First-principles data

Q: What does HSE06 give for Sr2Mg(BO3)2 (C2/m)?
A: The calculated direct gap Eg^dir is 6.53 eV and the calculated SOC-corrected band gap is 6.53 eV.
Measurements on it find an optical gap of 7.21 eV (single crystal, UV cut-off edge in transmission).

Task: estimate the r2SCAN result for Rh7Sn3 (C2/m).
Answer: net spin moment 0.00 μB per atom

Task: estimate the HSE06 result for pseudowollastonite (CaSiO3) (C2/c).
Answer: calculated direct gap Eg^dir 6.54 eV

Q: What does r2SCAN give for Ta3Mo2Os (Cmmm)?
A: The bulk elastic modulus is 264 GPa.

Task: estimate the r2SCAN result for Na2ZrGe2O7 (P-1).
Answer: theoretical density 4.06 g/cm^3, energy relative to competing phases -6 meV/atom and atomisation energy per atom 5.34 eV atom⁻¹

Q: What does HSEsol give for LuAl31Sb16P16 (C2)?
A: The calculated SOC-corrected band gap is 1.64 eV, the theoretical density is 3.69 g/cm^3 and the energy relative to competing phases is 63 meV/atom.

Task: estimate the r²SCAN+rVV10 result for BiSc6S4 (Cmcm).
Answer: equilibrium crystal shape (ECS) elongation 1.25, ECS flatness 1.065, fraction of the Wulff shape covered by the predominant {hkl} family 56 %, ⟨γ⟩_Wulff 1.00 J m⁻², formation energy at a particle size of 5 nm -1.577 eV atom⁻¹ and Wulff shape sphericity Ψ 0.88

Q: What does r2SCAN give for YSb3Te6 (P2_1/m)?
A: The shear modulus is 10 GPa and the Young's modulus is 26 GPa.

Task: estimate the r2SCAN result for SrTm7Ta8C16 (P-1).
Answer: bulk elastic modulus 218 GPa

Task: estimate the r2SCAN result for A15 Nb3Ge.
Answer: atomic volume 17.0 Å^3/atom
In the lab, Nb3Ge (Pm-3n) shows a volume of 17.25 Å³/atom (diffraction).

Q: What does r²SCAN+rVV10 give for PaIr3 (Pm-3m)?
A: The ΔEf is -0.88 eV atom⁻¹.

Q: What does r²SCAN+rVV10 give for LaSbO4 (P21/c)?
A: The theoretical density is 6.49 g/cm^3, the energy relative to competing phases is 123 meV/atom and the atomisation energy per atom is 5.58 eV atom⁻¹.

Task: estimate the r²SCAN+U result for Cs2Mn3S4 (Ibam).
Answer: bulk elastic modulus 28 GPa

Task: estimate the r²SCAN+rVV10 result for Ge2TeSe (R3m).
Answer: atomic volume 25.1 Å^3/atom

Task: estimate the r²SCAN+rVV10 result for ZrGeTe3 (Pnma).
Answer: shear modulus 14 GPa and Young's modulus 35 GPa

Task: estimate the r2SCAN result for PdSnSe2 (Pmn2_1) (face: (1 0 1)) (remark: on (101)).
Answer: PZC (r2SCAN) 0.24 V and r²SCAN electrical double-layer capacitance 13.0 μF/cm²